Calculated properties

C10H2CuF12O4 (space group P-1), at 4 gigapascals
functional: r2SCAN+D3(BJ)
remark: doubtful: two programs disagree under rVV10
b-axis length: 5.665 angstrom
ΔV/V: -17.03 %
experimental value: C10H2CuF12O4 (P-1): a = 5.428, b = 5.849 Å (100 K, crystal structure analysis, on the paper's own axes)

HfZr2Se6 (hafnium zirconium selenide) (space group P-31c)
functional: HSE12s
computed lowest direct bandgap: 1.685 eV

intermetallic SrAu2Zn2 (space group P4/nmm)
functional: MACE-MPA-0 (machine-learned potential)
bulk modulus B: 57 GPa

Cs2PdF3Br (space group Amm2), -0.75% biaxial strain in the (001) plane
functional: HSE06 hybrid DFT
computed band-gap energy: 3.44 eV

Co2Pt7 (space group P-31m)
functional: EAM (force field)
isotropic shear modulus μ (Hill approximation): 76.49 GPa
Young's modulus (Voigt–Reuss–Hill average): 210.3 GPa
c11: 397.0 GPa
c12: 233.6 GPa
c13: 212.8 GPa
c33: 404.4 GPa

CSnZr6 (space group R-3)
functional: r2SCAN meta-GGA
bulk modulus B: 109 GPa

intermetallic W2Mn3Au (space group P6_3/mmc)
functional: MACE-MPA-0 (machine-learned potential)
remark: without LO-TO splitting
top zone-centre optical mode: 315 cm^-1

CH7Ga3O (space group P-1)
functional: DFT-LDA
computed lowest direct bandgap: 2.515 eV

Y6IrSe12 (yttrium iridium selenide) (space group R-3)
functional: MACE-MPA-0 (machine-learned potential)
remark: without LO-TO splitting
top zone-centre optical mode: 176 cm^-1

intermetallic Fe3Ni2 (space group R-3m)
functional: DFT (PBEsol)
remark: doubtful
electronic density of states near the Fermi level (within about 0.2 eV): 1.420 states/eV per atom
spin polarisation near the Fermi level: -20.98 %
largest atomic spin magnetic moment: 1.285 Bohr magnetons
experimental value: Fe0.6Ni0.4 (alloy, Fm-3m): ordered moment = 2.44 μB (polycrystal, for Fe, 298 K, disordered, neutron scattering)

Ta6CuP2 (tantalum copper phosphide) (space group P-62m)
functional: HSE06 hybrid DFT
V/N: 15.8 Å3/atom

Y2Sb (space group P4/nmm)
functional: vdW-DF-cx
remark: without LO-TO splitting
top zone-centre optical mode: 188 cm^-1

CrGeMn2S6 (space group R3), [0001] axis strained uniaxially by +1.5%
functional: optB88-vdW
magnetization M: 0.60 μB/atom

intermetallic Zr4Nb5 (space group P-3m1), with the lattice vectors of Ta4Nb5
functional: SG4
computed band-gap energy: 0.00 eV

intermetallic SrYMg4Co2 (space group Amm2)
functional: MACE-MPA-0 (machine-learned potential)
isotropic shear modulus μ (Hill approximation): 21.66 GPa
Young's modulus (Voigt–Reuss–Hill average): 55.65 GPa
ν_H: 0.284
longitudinal sound speed in the polycrystalline material: 4.451 km s⁻¹
polycrystalline transverse sound velocity: 2.443 km s⁻¹
θ_D from the mean sound velocity: 287.7 K

TiIrGe (titanium iridium germanide) (space group Pnma)
functional: MACE-MPA-0 (machine-learned potential)
bulk modulus B: 187 GPa